Computed values

GGA-PBEsol run on AlSc4N5 (C2/m, monoclinic) finished: volume = 10.7 Å³/atom
GGA-PBEsol run on Si7C (P-43m, cubic) finished: volume = 17.2 Å³/atom
GGA-PBEsol run on SnCo2V (Fm-3m, cubic) finished: volume = 13.1 Å³/atom [lab value: volume 13.46 Å³/atom (diffraction)]
PET-OMat-S+D3(BJ) (machine-learned potential) run on ruthenium disulfide (Pnnm, orthorhombic) finished: volume = 15.0 Å³/atom [lab value: RuS2 (Pa-3): volume 14.72 Å³/atom (diffraction)]
GGA-PBEsol run on Ni5CoFePt (Immm, orthorhombic) finished: volume = 11.2 Å³/atom
GGA-PBEsol run on rhombohedral lithium niobate (R3c, rhombohedral) finished: volume = 10.5 Å³/atom [lab value: volume 10.55 Å³/atom (diffraction)]
GGA-PBEsol run on anatase-type SnO2 (I41/amd) finished: volume = 13.8 Å³/atom [lab value: SnO2 (P42/mnm): volume 11.91 Å³/atom (diffraction)]
LAK run on CsRbAgSbI6 (P4mm) finished: volume = 46.2 Å³/atom
AM05 run on Bi2LiKO6 (R32, rhombohedral) finished: volume = 13.7 Å³/atom
SevenNet-0 (machine-learned potential) run on γ-triphosphorus pentanitride finished: volume = 9.5 Å³/atom [lab value: volume 9.25 Å³/atom (diffraction)]
PET-OMat-S (machine-learned potential) run on Al6AsP3Sb2 (C2) finished: volume = 24.1 Å³/atom
GGA-PBEsol run on SiSn (P63mc, hexagonal) finished: volume = 26.9 Å³/atom